With DFT (PBEsol), we obtain for VSiC2 (P3m1) (no spin) (remark: doubtful: it includes the strain energy of another functional's geometry) an energy relative to the ferromagnetic start of 2.44 meV per V atom.

With PBEsol0, we obtain for Al2GaScN4 (P3m1, No. 156) a calculated band gap of 4.81 eV.

With r2SCAN meta-GGA, we obtain for delta-MoN (P6_3mc, No. 186) (under uniaxial strain of -3% in the [1-100] direction) a calculated band gap of 0.00 eV. Experiment gives unstrained MoN (hexagonal, ordered, P63mc) a band gap of 0 eV (a metal, no gap).

Calculations on B20 FeSi with GW (G₀W₀@PBEsol) (remark: doubtful: the step to a band edge, which was taken from another method's bands, may not hold here) yield a calculated band gap of 0.18 eV. In experiments on it, the band gap is 0.06 eV (electrical transport).

Calculations on anatase TiO2 (+4.5% [100]/[001] shear strain) with PET-OMat-S (machine-learned potential) yield an energy relative to the unstrained cell of 3.265 meV/atom and a shear stress of 2.019 GPa.

Calculations on FePt2CuO4 (C2/m, No. 12) (+1.5% (010) biaxial strain) with PET-OMat-S (machine-learned potential) (remark: doubtful: it relaxed to a cell whose proportions differ from the given one's by over 8%) yield an energy relative to the unstrained cell of 5.542 meV/atom and a mean in-plane stress, positive in tension of 5.103 GPa.

With DFT-LDA, we obtain for PtSn2Se6 (P-3m1, No. 164) (+2.4% strain along the [11-20] axis, no transverse cell relaxation) an energy relative to the unstrained cell of 4.909 meV/atom and a uniaxial stress, positive in tension of 2.803 GPa.

Calculations on VNF (Cmmm, No. 65) (lattice parameters set to NbNF values) with DFT (PBE) yield a net magnetic moment of 0.33 μB per atom.

With WC, we obtain for infinite-layer CuCaO2 a bulk modulus of 136 GPa. When it is measured, the bulk modulus is 96 GPa.

With DFT-LDA, we obtain for a sheet of CrTe2 (+1.6% uniaxial strain along a shortest lattice vector) a net magnetic moment of 0.79 μB per atom.

Calculations on BeCdSSe (Pmm2, No. 25) with r2SCAN meta-GGA (remark: without LO-TO splitting) yield a highest zone-center phonon frequency of 510 cm⁻¹.

With DFT (PBE), we obtain for GaAlSb2 (P3m1) a density of 4.687 g/cm³, a mean distance to the nearest neighbour of 2.692 Å, a lattice constant a of 4.390 Å, a lattice constant c of 7.224 Å and a mean distance from the Sb site to its 4 nearest neighbours of 2.695 Å.

Calculations on PtGe4Se2Te3 (Cm) with LAK (remark: doubtful: it includes the strain energy of another functional's geometry) yield a formation energy of 0.09 eV per atom.

With r2SCAN meta-GGA, we obtain for SnSi3 (P3m1) a lattice constant a of 4.025 Å, a lattice constant c of 6.687 Å, a density of 3.592 g/cm³, a mean distance to the nearest neighbour of 2.421 Å, a shortest distance from Sn to its first shell of neighbours of 2.527 Å and a longest distance from Sn to its first shell of neighbours of 2.606 Å.

Calculations on Al2GaInP4 (Pm, No. 6) with PBE+D3 yield a calculated band gap of 1.37 eV.

Calculations on ScLaMgO4 (I4mm, No. 107) with HSE06 hybrid DFT yield a calculated band gap of 4.20 eV.